{"formula": "Mg2HfTiN4", "sg": "No. 10", "case": "+1% [001] uniaxial strain", "xc": "PET-OMAD-S (machine-learned potential)", "strain-induced change in total energy [meV atom⁻¹]": 1.327, "uniaxial stress σ (positive in tension) [GPa]": 4.051}
{"formula": "Ir2PtCuAl4", "sg": "No. 21", "xc": "PBEsol", "electronic DOS in a window of about ±0.2 eV centered on the Fermi energy [states/eV per atom]": 0.312, "Voigt–Reuss–Hill shear modulus [GPa]": 93.62, "E_VRH [GPa]": 243.3, "VRH Poisson's ratio": 0.299, "longitudinal sound velocity vl (polycrystalline) [km s⁻¹]": 5.357, "polycrystalline transverse sound velocity [km s⁻¹]": 2.866}
{"formula": "Rb2MnI4", "sg": "No. 139", "case": "-0.75% (001) biaxial strain", "xc": "HSE06", "calculated energy band gap [eV]": 3.63}
{"formula": "HfPtS3Se", "sg": "Cm", "xc": "rVV10", "remark": "doubtful: the gap is so narrow that the bands may be inverted", "conduction-band effective mass [m_0]": 0.44}
{"formula": "Cu3AsS4", "sg": "P-43m", "case": "+2% uniaxial strain along [110]", "xc": "PBEsol", "average volume per atom [A^3/atom]": 18.0, "measured": "unstrained Cu3AsS4 (Pmn21): volume = 18.46 Å³/atom (diffraction)"}
{"formula": "ZrAgGa2", "sg": "No. 123", "case": "pressurized to 1.5 GPa", "xc": "rev-vdW-DF2", "electronic DOS in a window of about ±0.2 eV centered on the Fermi energy [states/eV per atom]": 0.362, "average electron speed at the Fermi level [10⁵ m/s]": 6.234}
{"formula": "BTaO4", "sg": "No. 216", "xc": "r2SCAN", "conduction-band effective mass [m_0]": 0.66}
{"formula": "CaCuCN", "sg": "No. 129", "xc": "vdW-DF3-opt2", "electronic DOS in a window of about ±0.2 eV centered on the Fermi energy [states/eV per atom]": 0.362}
{"formula": "AgLa2Y", "sg": "I-4m2", "xc": "HISS", "lowest optical phonon frequency at Γ (imaginary shown as negative) [cm^-1]": -48.35}
{"formula": "PdAuNiIn", "sg": "No. 47", "xc": "HSE06", "electronic DOS in a window of about ±0.2 eV centered on the Fermi energy [states/eV per atom]": 0.175, "average electron speed at the Fermi level [10⁵ m/s]": 6.024}
{"formula": "Hf2ZrSeTe5", "sg": "No. 156", "xc": "SCAN+rVV10", "electronic DOS in a window of about ±0.2 eV centered on the Fermi energy [states/eV per atom]": 0.197}
{"formula": "HfSn2Se6", "sg": "No. 164", "xc": "DSH", "calculated lowest direct band-gap energy E_dir [eV]": 1.864}
{"formula": "Y4CuZn2Al", "sg": "No. 166", "xc": "PBEsol", "electronic DOS in a window of about ±0.2 eV centered on the Fermi energy [states/eV per atom]": 0.888, "Voigt–Reuss–Hill shear modulus [GPa]": 34.63, "E_VRH [GPa]": 89.02, "C11 [GPa]": 121.7, "C12 [GPa]": 48.92, "C13 [GPa]": 36.77}
{"formula": "Li2TlBiBr6", "sg": "R-3", "xc": "r2SCAN", "lowest optical phonon frequency at Γ (imaginary shown as negative) [cm^-1]": 30.55}
{"formula": "LuGa2N3", "sg": "No. 44", "case": "lattice fixed to that of LuAl2N3", "xc": "HSE06+BSE", "index of refraction n at a wavelength of 589 nm accounting for electron-hole attraction": 2.534}
{"formula": "Ag3AuTeSe", "sg": "No. 8", "xc": "rVV10", "average volume per atom [A^3/atom]": 26.4}
{"formula": "In3AlSb3As", "sg": "Cm", "xc": "r2SCAN", "conduction-band effective mass [m_0]": 0.03}
{"formula": "Mg2Sc2Cu", "sg": "I4/mmm", "xc": "PET-MAD-S 1.6 (machine-learned potential)", "average volume per atom [A^3/atom]": 20.7}
{"formula": "Bi2ZrO5", "sg": "Cmc21", "xc": "PBEsol", "lowest optical phonon frequency at Γ (imaginary shown as negative) [cm^-1]": 61.60, "⟨ε∞⟩": 5.386, "n∞ (orientational average)": 2.321}
{"formula": "Ta2Cu", "sg": "I4/mcm", "xc": "PET-OMat-S (machine-learned potential)", "bulk elastic modulus [GPa]": 196}
{"formula": "LaYSnSe", "sg": "No. 160", "xc": "PBEsol", "E_form [eV atom⁻¹]": -1.33}
{"formula": "ZrPd2Ga", "sg": "No. 225", "xc": "MS-B86bl", "electronic DOS in a window of about ±0.2 eV centered on the Fermi energy [states/eV per atom]": 0.644, "average electron speed at the Fermi level [10⁵ m/s]": 4.091}
{"formula": "GaAlB2N4", "sg": "Amm2", "xc": "r2SCAN", "remark": "without LO-TO splitting", "maximum zone-center phonon frequency (no LO-TO splitting) [cm^-1]": 952}
{"formula": "PbZn4S2Se3", "sg": "No. 160", "xc": "HISS", "calculated lowest direct band-gap energy E_dir [eV]": 2.026, "hole effective mass mh* harmonically averaged over directions [m_0]": 0.430}
{"formula": "Zn3TeS2", "sg": "No. 24", "xc": "TM", "conduction-band effective mass [m_0]": 0.13}
{"formula": "GeH3Cl (monochlorogermane)", "sg": "No. 36", "case": "pressurized to 4 GPa", "xc": "HSE06+D3", "lowest optical phonon frequency at Γ (imaginary shown as negative) [cm^-1]": 67.43}
{"formula": "HfGeO4 (hafnium germanate)", "sg": "No. 119", "xc": "PBEsol", "remark": "doubtful", "hole effective mass mh* harmonically averaged over directions [m_0]": 3.804}
{"formula": "Ta3Zr3CN2", "sg": "No. 156", "case": "lattice fixed to that of Ta3Nb3CN2", "xc": "r2SCAN", "electronic DOS in a window of about ±0.2 eV centered on the Fermi energy [states/eV per atom]": 0.471}
{"formula": "LaAuZnGa2", "sg": "No. 119", "case": "lattice fixed to that of LaCuZnGa2", "xc": "PBEsol+SOC", "electronic DOS in a window of about ±0.2 eV centered on the Fermi energy [states/eV per atom]": 0.359}
{"formula": "Sb2Se2Te", "sg": "No. 166", "xc": "rev-vdW-DF2", "calculated lowest direct band-gap energy E_dir [eV]": 0.154}
{"formula": "CaPt2SiGe", "sg": "No. 107", "xc": "vdW-DF-cx", "average volume per atom [A^3/atom]": 18.1}
{"formula": "V4NiPd", "sg": "Cmmm", "xc": "WC", "electronic DOS in a window of about ±0.2 eV centered on the Fermi energy [states/eV per atom]": 1.039}